Simulation summary

With r2SCAN+rVV10, we obtain for intermetallic NiSnIn (space group Imma) an enthalpy of formation of -0.05 eV atom⁻¹.
With r2SCAN-L, we obtain for Ti2Ta2C3 (titanium tantalum carbide) (space group C2/m) (remark: doubtful: it includes the strain energy of another functional's geometry) an enthalpy of formation of -0.86 eV atom⁻¹.
Calculations on intermetallic BaCaLa2Cu (space group P4/mmm) with HSE06 hybrid DFT (remark: doubtful: it includes the strain energy of another functional's geometry) yield an enthalpy of formation of 0.08 eV atom⁻¹.
Calculations on Hg2Cu3S5 (mercury copper sulfide) (space group R3m) with HSE06 hybrid DFT yield an enthalpy of formation of -0.08 eV atom⁻¹.
Calculations on intermetallic Mg3ZrCu4 (space group Im-3m) with r2SCAN meta-GGA yield an enthalpy of formation of 0.01 eV atom⁻¹.
Calculations on intermetallic Zr6AuSn (space group Pm-3) with PET-OMat-S (machine-learned potential) yield an enthalpy of formation of -0.39 eV atom⁻¹.
Calculations on intermetallic AlLaCu (space group P4/nmm) with r2SCAN meta-GGA yield an enthalpy of formation of -0.36 eV atom⁻¹.
With DFT-LDA, we obtain for Ca3Sb2S4Te2 (space group R-3m) an enthalpy of formation of -1.36 eV atom⁻¹.
Calculations on SrPtAuIn (space group R3m) with AM05 yield an enthalpy of formation of -0.58 eV atom⁻¹.
Calculations on Ti3MoSi2 (titanium molybdenum silicide) (space group Fmm2) with DFT (PBEsol) yield an enthalpy of formation of -0.69 eV atom⁻¹.
Calculations on ordered Rb2Sn1.5Ge0.5SbBi (space group Cm) with PET-OMat-S+D3(BJ) (machine-learned potential) yield an enthalpy of formation of -0.26 eV atom⁻¹.
Calculations on HfNb5N6 (hafnium niobium nitride) (space group P-6m2) with r2SCAN meta-GGA yield an enthalpy of formation of -1.39 eV atom⁻¹.
Calculations on Zr4GaN2S (space group P-6m2) with HSE06 hybrid DFT yield an enthalpy of formation of -1.51 eV atom⁻¹.
Calculations on CsRb2Na3Sb2 (space group R-3m) with PBEsol+D3(BJ) yield an enthalpy of formation of -0.44 eV atom⁻¹.
Calculations on Nb2B (niobium boride) (space group R-3m) with r2SCAN+rVV10+SOC yield an enthalpy of formation of -0.27 eV atom⁻¹.
Calculations on ordered Mg0.5Zn0.5S0.5Se0.5 (space group P-4m2) with N12 yield an enthalpy of formation of -0.90 eV atom⁻¹.
With DFT (PBEsol), we obtain for KBeSb (potassium beryllium antimonide) (space group P6_3/mmc) an enthalpy of formation of -0.23 eV atom⁻¹.
With BLYP, we obtain for AlB2-type MgB2 an enthalpy of formation of -0.22 eV atom⁻¹. When MgB2 (P6/mmm) is measured, the formation enthalpy is -51.5 kJ/mol (calorimetry).
With DFT-LDA, we obtain for ordered In0.5Al0.5S (space group I4/mcm) (remark: doubtful: it includes the strain energy of another functional's geometry) an enthalpy of formation of -0.92 eV atom⁻¹.
With TM, we obtain for intermetallic RuRh2Pt (space group I-4m2) an enthalpy of formation of 0.00 eV atom⁻¹.
With r2SCAN meta-GGA, we obtain for In7As4Sb3 (space group R3m) an enthalpy of formation of -0.30 eV atom⁻¹.
With DFT (PBEsol), we obtain for ordered K0.5Na0.5ZnP (space group P-3m1) an enthalpy of formation of -0.43 eV atom⁻¹.
Calculations on LuAs2O4Cl (space group P4/mmm) with r2SCAN meta-GGA yield an enthalpy of formation of -1.88 eV atom⁻¹.
Calculations on YSc2In3Te4S2 (space group C2) with MACE-MPA-0 (machine-learned potential) yield an enthalpy of formation of -1.06 eV atom⁻¹.